First-principles data

D019 WCo3 [P63/mmc]; r2SCAN; volume: 11.5 Å^3/atom; vs lab value: volume 11.69 Å³/atom (diffraction)